First-principles data

[r2SCAN+rVV10] TiMo3S2Te6 (Pm, #6), Fe_Mo defect (next to 2 S and 4 Te), sublattice concentration 1/6 (remark: doubtful: it includes the strain energy of another functional's geometry): substitution energy = 1.87 eV
[r2SCAN] ordered PtSn0.25Ge0.75Se (P1, #1): average volume per atom = 19.2 Å³ per atom
[PET-OMat-S+D3(BJ) (machine-learned potential)] ordered In0.4Ga0.6P0.2As0.8 (Imm2, #44): compression modulus = 62 GPa
[PET-OMat-S (machine-learned potential)] Ru2CoAl3 (P4/nmm, #129), neutral C_i defect, 24-atom supercell, elemental reference states: formation energy E_f = 1.24 eV
[HSE06] MgSeO4 (I-4, #82), (100) face, 13.5 Å thick film (remark: doubtful: it includes the strain energy of another functional's geometry): specific surface energy = 0.42 J/m^2
[vdW-DF-cx] CuSbSe (Pmn2_1, #31), (100) face, 3.8 Å thick film: CBM depth below vacuum = 4.22 eV
[r2SCAN+rVV10] Ti4NiZn (P4/mmm, #123): DOS near E_F (about ±0.2 eV) = 0.725 states/eV per atom
[HSEsol] La2MnIr3 (R-3m, #166), Pt_Ir defect, sublattice concentration 1/12: DOS near E_F (about ±0.4 eV) = 0.493 states/eV per atom, degree of spin polarisation around E_F = 4.34 %, net spin magnetisation per cell = 16.28 μ_B, maximum atom-resolved spin moment = 4.158 μ_B
[HSE06] YTi2Ir2 (I4/mmm, #139), (100) face, 4.2 Å thick film: theoretical electronic band gap = 0.00 eV
[r2SCAN+SOC] Sc2GeTe4 (C2/m, #12), Al_Ge defect, sublattice concentration 1/5: theoretical largest energy gap near the Fermi level = 0.566 eV, theoretical E_LUMO − E_HOMO = 0.000 eV
[HSE12s] Li2SrSe2 (P-3m1, #164), (11-20) face, 8.6 Å thick film: theoretical electronic band gap = 3.53 eV
[PBEsol] ScHf3Zn8 (P3m1, #156): DOS near E_F (about ±0.4 eV) = 0.873 states/eV per atom
[PBEsol] stannite-type Cu2HgSnTe4 (remark: doubtful: the k-mesh, or the interpolation on it, may be too coarse): cell length a = 6.241 Å, lattice parameter c = 12.16 Å; vs expt.: a = 6.19 Å
[MS2] MnIr5Sn6 (P-62m), close pair: DOS near E_F (about ±0.4 eV) = 0.491 states/eV per atom, degree of spin polarisation around E_F = -11.97 %, net spin magnetisation per cell = 7.342 μ_B, maximum atom-resolved spin moment = 3.745 μ_B
[HSE06] TaNb4C5 (R-3m), neutral C vacancy (site 1 of 3), 40-atom cell: DOS near E_F (about ±0.4 eV) = 0.311 states/eV per atom
[SevenNet-l3i5+D3(BJ) (machine-learned potential)] ordered Cd0.5Zn0.5S0.5Se0.5 (Pmm2, #25), neutral V_Zn defect (site 3 of 3), 24-atom supercell, elemental reference states: formation energy E_f = 3.31 eV
[PBEsol] Y3Tl (R-3m, #166), In_Tl defect, +0.75% biaxial strain in the (111) plane, 1/9 doping: substitution energy = -0.27 eV
[r2SCAN+rVV10] ilmenite NiTiO3 (R-3, #148), Hf_Ti defect, sublattice concentration 1/8 (remark: not the ground state): net spin magnetisation per cell = 16 μ_B, maximum atom-resolved spin moment = 1.665 μ_B
[MS0] CaTi2O4 (Cmcm), Bi substituting for Ca, 1 in 6 (remark: doubtful: it includes the strain energy of another functional's geometry): substitution energy = 7.06 eV
[HSE06] Ti3InN2 (P63/mmc), neutral In-on-Ti antisite (6-fold site), 48-atom cell: DOS near E_F (about ±0.4 eV) = 0.427 states/eV per atom
[HSE06] BeZnS2 (Pna21), (100) surface, 6.2 Å film: theoretical minimum direct band gap = 4.333 eV
[N12] ZrAuAl (F-43m): isotropic aggregate V_P = 4.705 km/s, aggregate shear-wave velocity V_S = 2.398 km/s, θ_D from elastic constants = 293.4 K
[PET-OMat-S (machine-learned potential)] TiTa2NbC4 (P4/mmm, #123), (110) face, 11.0 Å thick film: specific surface energy = 1.26 J/m^2
[PBEsol] orthorhombic CaF2, Ga_Ca defect, sublattice concentration 1/8: theoretical E_LUMO − E_HOMO = 0.562 eV
[PBEsol] Y6P5As (C2/m, #12), (010) face, 17.9 Å thick film: WF = 3.83 eV
[PBEsol] Rb2CaBr4 (C2/m, #12), (100) face, 12.2 Å thick film: specific surface energy = 0.14 J/m^2
[r2SCAN] ScHfZr2 (P4/mmm): DOS near E_F (about ±0.4 eV) = 1.353 states/eV per atom
[PBEsol] ordered In0.25Al0.75P0.75As0.25 (Pm, #6): average volume per atom = 22.2 Å³ per atom
[HSE06] Tl4ZrTe4 (C2/m, #12): heat of formation = -0.59 eV per atom
[HSE06] ordered W0.5Mo0.5 (P4/nmm, #129), (100) face, 8.9 Å thick film: WF = 4.81 eV
[r2SCAN] ScV2AlO6 (R3, #146) (remark: doubtful: the run may have ended in a false, metastable or unconverged electronic or spin state): DOS near E_F (about ±0.4 eV) = 0.386 states/eV per atom, degree of spin polarisation around E_F = 100 %
[r2SCAN] Pt5Cu7 (C2/m, #12), neutral O_i defect, 36-atom host supercell: DOS near E_F (about ±0.4 eV) = 0.626 states/eV per atom